Calculated properties

crystal	symmetry	case	theory	remark	result	expt.
Ge7Si	Cmm2	(001) biaxial strain, ε = -1%	MS2	-	cell volume per atom 22.2 Å³ per atom	-
cubic SrTiO3	Pm-3m	optimization started from an orthorhombic Pmmm cell	GW (G0W0@PBE)	-	calculated direct band gap 3.734 eV	smallest direct gap = 3.77 eV (cubic perovskite, single crystal, 300 K, spectroscopic ellipsometry)
InN	F-43m	-	DFT (LDA)	-	cell volume per atom 15.0 Å³ per atom	InN (P63mc): volume = 15.39 Å³/atom (diffraction)
ZrSiC2	P3m1	-	DFT-PBE	doubtful: the gap is so narrow that the bands may be crossed or inverted	calculated E_gap 0.10 eV	-
lithium gold sulfide (LiAuS)	Fddd	(100) biaxial strain, ε = +3%	DFT (LDA)	-	strain energy per atom 5.707 meV/atom; mean in-plane normal stress in the tension-positive convention 1.729 GPa	-
Ba2TiMoO6	P4/mmm	-3.6% uniaxial strain along [110]	DFT-PBE	-	cell volume per atom 13.2 Å³ per atom	-
magnesium zirconium oxide (MgZrO3)	Cm	(001) biaxial strain, ε = -1.2%	CHGNet 0.3.0 (machine-learned potential)	-	strain energy per atom 2.272 meV/atom; mean in-plane normal stress in the tension-positive convention -2.411 GPa	-
TaNi2	I4/mmm	-	DFT-PBE	-	average DOS within approximately ±0.2 eV of the Fermi level 0.450 states/eV per atom; ⟨v_F⟩ 4.103 10⁵ m/s	-
cesium copper chloride (CsCuCl3)	C2221	(001) biaxial strain, ε = -1%	SevenNet-0 (machine-learned potential)	-	strain energy per atom 0.492 meV/atom; mean in-plane normal stress in the tension-positive convention -0.278 GPa	-
titanium iridium oxide (TiIrO4)	Cmmm	under +5.4% shear between [010] and [100]	RPBE	-	average DOS within approximately ±0.2 eV of the Fermi level 0.401 states/eV per atom	-
tantalum vanadium carbide (Ta2VC3)	P-3m1	uniaxial strain ∥ [0001]: -1.6%	MACE-MPA-0 (machine-learned potential)	-	strain energy per atom 3.638 meV/atom; uniaxial stress (+ tensile, − compressive) -6.905 GPa	-
As4SeO	Pc	1 GPa	DFT (LDA)	-	average DOS within approximately ±0.4 eV of the Fermi level 0.311 states/eV per atom	-